Calculations on germanium disulfide in P2$_{1}$ with DFT-PBEsol yield a heat of formation of -0.25 eV per atom. Experimentally, GeS2 (P21/c) has a formation enthalpy of -125 kJ/mol (at 298 K, by fluorine bomb calorimetry).
Calculations on CdIn2GeAs4 in I-42m with DFT-PBEsol yield a heat of formation of -0.12 eV per atom.
With PET-OMat-S (machine-learned potential), we obtain for NaInS$_{2}$ in P$\bar{3}$m1 a heat of formation of -0.86 eV per atom.
With MACE-MPA-0 (machine-learned potential), we obtain for MgIn$_{2}$TiO$_{6}$ in R3 a heat of formation of -2.36 eV per atom.
Calculations on AgCuScAlS$_{4}$ in I$\bar{4}$ with PET-OMAD-S (machine-learned potential) yield a heat of formation of -0.97 eV per atom.
Calculations on TaSi$_{4}$C$_{3}$Ge$_{2}$ in Cm with PET-OMAD-S (machine-learned potential) yield a heat of formation of 0.22 eV per atom.
Calculations on Zr$_{2}$MoTiSi$_{4}$ in Pm with DFT-PBEsol yield a heat of formation of -0.75 eV per atom.
Calculations on Lu2InBiO6 in R3 with MACE-MPA-0+D3(BJ) (machine-learned potential) yield a heat of formation of -2.74 eV per atom.
With PET-MAD-S 1.6 (machine-learned potential), we obtain for Pt4AlGa3Ge4 in P-43m a heat of formation of -0.53 eV per atom.
With rVV10, we obtain for In$_{2}$Sb$_{2}$S$_{3}$Te$_{3}$ in R$\bar{3}$m a heat of formation of -0.33 eV per atom.
Calculations on InHSe in P$\bar{1}$ with PET-MAD-S 1.6+D3(BJ) (machine-learned potential) yield a heat of formation of -0.41 eV per atom.
Calculations on TaTi$_{5}$Rh$_{2}$ in P$\bar{4}$m2 with DFT-PBEsol yield a heat of formation of -0.42 eV per atom.
With vdW-DF2, we obtain for W$_{2}$MoPd in P4/mmm a heat of formation of 0.26 eV per atom.
With rMS-RPBEl, we obtain for CaAuZn2Si in I4mm a heat of formation of -0.43 eV per atom.
Calculations on TaZrS$_{3}$Te in P3m1 with optB86b-vdW yield a heat of formation of -1.15 eV per atom.
With AM05, we obtain for Mg$_{2}$Hg$_{4}$STe$_{5}$ in P3m1 (remark: doubtful: it includes the strain energy of another functional's geometry) a heat of formation of -0.37 eV per atom.
With MACE-MPA-0 (machine-learned potential), we obtain for Zr$_{2}$TiN$_{3}$ in Immm a heat of formation of -1.70 eV per atom.
Calculations on Mn3SnGe2 in P6/mmm with optB86b-vdW yield a heat of formation of -0.11 eV per atom.
Calculations on MgBeHg$_{2}$Te$_{4}$ in I$\bar{4}$2m with PET-OMat-S (machine-learned potential) yield a heat of formation of -0.37 eV per atom.
Calculations on Lu3GeS2 in P-3m1 with DFT-HSE06 yield a heat of formation of -1.67 eV per atom.
With DFT-PBEsol, we obtain for Y$_{2}$NO in R$\bar{3}$m a heat of formation of -2.51 eV per atom.
With DFT-r2SCAN, we obtain for Zr$_{2}$PdAl$_{3}$ in R$\bar{3}$m a heat of formation of -0.75 eV per atom.
Calculations on In$_{4}$S$_{4}$TeSe in C2/m with DFT (LDA) (remark: doubtful: it includes the strain energy of another functional's geometry) yield a heat of formation of -0.45 eV per atom.
With RPA@r2SCAN, we obtain for AuCoS2 in R-3m (remark: doubtful: it includes the strain energy of another functional's geometry) a heat of formation of -0.41 eV per atom.